First-principles data

Calculations on CoZn2Ga2 (Pn-3m) with r²SCAN yield a magnetic moment of 0.00 μB per atom.
With a learned potential, on a structure that the potential relaxed and DFT didn't, we obtain for hexagonal Ni2 Pd3 Sr1 (No. 191) a V_MLIP (MLIP-relaxed geometry, not DFT-relaxed) of 16.86 Å³ per atom, a MLIP formation energy (MLIP-relaxed structure, no DFT relaxation) of -0.241 eV atom⁻¹ and a MLP-predicted formation energy with respect to competing phases for a structure relaxed by the MLP only, without DFT of 105 meV/atom.
With r²SCAN, we obtain for cubic Hf1 Pd2 Zn1 (No. 225) a calculated density of 11.84 g/cm^3, a cohesive energy Ec of 4.69 eV atom⁻¹ and a Fermi-level density of states of 0.49 per eV per atom.
Calculations on RbPbF3 (Pnma) with r²SCAN yield an average volume per atom of 20.3 Å³ per atom.
With GGA-PBE, we obtain for tetragonal H5 Li2 Rb1 Sr1 (No. 123) an average volume per atom of 14.0 Å³ per atom.
Calculations on CaSiF6 (R-3) with r²SCAN yield an average volume per atom of 13.5 Å³ per atom.
With PBE0, we obtain for barite-type BaBeF4 an E_form of -3.82 eV atom⁻¹.
Calculations on monoclinic Ag5 Cl9 Hg2 (No. 12) with r²SCAN yield a magnetic moment of 0.00 μB per atom.
Calculations on rhombohedral C2 Ca1 Ni1 O6 (No. 148) with r²SCAN+U yield a magnetic moment of 0.20 μB per atom.
With HSE, we obtain for tetragonal C2 Cu1 Rb1 (No. 131) a computed minimum direct energy gap of 3.09 eV.
With r²SCAN, we obtain for U4CrSi3 (I4/mcm) (remark: the magnetic order is undecided) a maximum magnetic moment on an individual atom of 3.08 μ_B, a saturation magnetization of 0.00 T and a modulus of the electron spin polarization P(EF) of 0.0 %.
With r²SCAN, we obtain for hexagonal C1 Ce1 F1 O3 (No. 189) an average volume per atom of 12.2 Å³ per atom. As measured, C1 Ce1 F1 O3 (P-62c) has a volume of 11.90 Å³/atom (diffraction).